formula; symmetry; system; theory; remark; bulk modulus K [GPa]; observed
rhombohedral KO3Nb; R3m; -; PET-OMAD-S (machine-learned potential); -; 123; KO3Nb (Amm2): bulk modulus 142 GPa (high-pressure X-ray diffraction)
MgGeO2; R-3m; -; PET-OMAD-S (machine-learned potential); -; 136; -
ordered Mg0.5Cd0.5Ag; Fm-3m; -; GGA-PBEsol; -; 87; -
TiMo5Pt2; P-4m2; -; PET-OMat-S (machine-learned potential); -; 233; -
fcc Ca; Fm-3m; -; AM05; -; 18; bulk modulus 17 GPa (fcc)
Ca2NH; R-3m; -; GGA-PBEsol; -; 56; -
PbTiS3; P4mm; -; GGA-PBEsol; -; 32; -
MgAgSb; F-43m; at 3 GPa; PET-OMAD-S (machine-learned potential); -; 76; -
TaRuCo2; P4/mmm; -; SevenNet-l3i5 (machine-learned potential); -; 221; -
diamond-cubic Ge; Fd-3m; -; GGA-PBEsol; -; 68; bulk modulus 77 GPa (298 K)
AuAg2Sn; P-6m2; -; GGA-PBEsol; -; 98; -
pyrite-type RuSe2; -; at p = 4.5 GPa; GGA-PBEsol; -; 183; -
InN; -; at p = 1.5 GPa; PET-OMAD-S (machine-learned potential); -; 137; InN (wurtzite, P63mc) at ambient pressure: bulk modulus 144 GPa (X-ray diffraction)
AgAl6; R-3; -; PET-MAD-S 1.6 (machine-learned potential); -; 92; -
ScInN2; P3m1; -3% biaxial strain in the (0001) plane; GGA-PBEsol; -; 161; -
ordered CuBr0.25Cl0.75; P-43m; -; GGA-PBE; -; 47; -
Y2TlAg; Fm-3m; -; PET-OMAD-S (machine-learned potential); -; 64; -
CdTe; -; -; GGA-PBEsol; -; 42; bulk modulus 42.4 GPa (cubic, 298 K)
ordered Ga0.5Al0.5N; P3m1; +2.4% biaxial strain parallel to (0001); GGA-PBEsol; -; 168; -
KLi3I4; Pm-3m; -; PET-OMAD-S (machine-learned potential); -; 18; -
CaF2; Fm-3m; -; LDA; -; 102; bulk modulus 86 GPa (fluorite, equation of state)
PtRhCu2; I-4m2; -; GGA-PBEsol; -; 224; -
rutile SnO2; -; +1.5% biaxial strain parallel to (001); GGA-PBEsol; -; 171; unstrained SnO2 (rutile, P42/mnm): bulk modulus 218 GPa (K' assumed 7)
Zr2NbCN2; P3m1; -; r²SCAN; -; 267; -
Ag2CuAl; P3m1; -; EAM (force field); -; 106; -
AuCu3-type ScPd3; -; -; PET-OMAD-S (machine-learned potential); -; 147; -
InI; Cmcm; at p = 3 GPa; PET-OMAD-S (machine-learned potential); -; 36; -
cubic Li2S; -; -; GGA-PBEsol; -; 43; bulk modulus 52 GPa
BaCu2Se2; I4/mmm; -; PET-OMAD-S (machine-learned potential); -; 60; -
ZrNi2Si2; Fmmm; -; GGA-PBEsol; -; 185; -
CaAl2S4; I-4; -; PET-OMat-S (machine-learned potential); doubtful: it relaxed to a cell whose proportions differ from the given one's by over 8%; 26; -
B1 LaSe; -; -; GGA-PBEsol; -; 78; bulk modulus 74 GPa (powder, synchrotron X-ray diffraction in a diamond anvil cell)